Calculated properties

At the DFT (PBEsol) level, a (101) film of TiH2 (about 8 Å thick, with O for the outermost H) (remark: doubtful) shows a near-Fermi-level density of states (DOS, window half-width ≈ 0.2 eV) of 0.357 states/eV per atom. According to PET-MAD-S 1.6 (machine-learned potential), ordered GaSb₀.₇₅As₀.₂₅ [P4̄3m] has a transverse elastic wave velocity in the polycrystal of 2.414 km/s and a θD from elastic constants of 264.8 K. At the DFT (PBE) level, Re₂RuPtSi₂ (100) [Pmn2₁] (5.9 Å film) shows a work function of 5.13 eV. At the DFT (PBE) level, ZrCuSiAs [P4/nmm] (remark: doubtful: it includes the strain energy of another functional's geometry) shows a formation energy per atom of -0.62 eV per atom. At the DFT (PBEsol) level, ordered Al₀.₇₅In₀.₂₅P [P4̄3m] shows an average volume per atom of 21.6 Å³/atom. According to DFT (PBEsol), SnSi₂CGe₂ (100) [Imm2] (5.4 Å film) has a work function of 4.74 eV. According to PBE+D3(BJ), the neutral Ti vacancy (next to 6 Te) in Ti₃Se₄Te₂ [P3̄m1] (36-atom cell) has a near-Fermi-level density of states (DOS, window half-width ≈ 0.4 eV) of 0.465 states/eV per atom. At the r2SCAN meta-GGA level, the (110) surface of SiO2 [I-4] (18.8 Å film) shows an EA of 4.14 eV. In the lab, SiO2 (amorphous) shows an electron affinity of 0.9 eV (298 K). According to DFT-LDA, InLiO (110) [P4/mmm] (10.4 Å film) has a mean nearest-neighbour (NN) spacing of 2.059 Å, a geometric slab thickness excluding atomic radii of 8.765 Å and a separation of the closest pair of atoms of 1.920 Å. According to DFT (PBEsol), β-W (111) (4.0 Å film) has a γ_surf of 3.86 J/m². Experiment gives W (Im-3m) a mean surface energy of 2.9 J/m². According to PET-OMat-S (machine-learned potential), AuAg₆ (112̄0) [R3̄] (3.8 Å film) has a γ_surf of 0.83 J/m². At the DFT-LDA level, the (100) surface of Sc3InN4 [I4/mmm] (11.3 Å film) (remark: doubtful: it includes the strain energy of another functional's geometry) shows a γ_surf of 1.36 J/m². At the DFT (PBEsol) level, cubic ZnS (110) (3.8 Å film) shows an E_vac − E_VBM of 6.08 eV. When it is measured, the ionisation energy is 7.5 eV ((110) face, photoemission). According to PET-OMat-S (machine-learned potential), Na₃Ag₂Cl₅ [Immm] has a softest optical mode frequency at q = 0 (negative if unstable) of 34.93 cm⁻¹. At the DFT (PBE) level, VOTe (100) [Cmmm] (9.6 Å film) shows a near-Fermi-level density of states (DOS, window half-width ≈ 0.2 eV) of 0.631 states/eV per atom, a spin polarisation in the vicinity of the Fermi level of 73.67 % and a largest local spin magnetic moment μ_spin of 1.649 μB. At the DFT-LDA level, GeBi₂Te₄ [R3m] shows an average volume per atom of 31.0 Å³/atom. In the lab, GeBi2Te4 (R-3m) shows a volume of 29.61 Å³/atom (diffraction).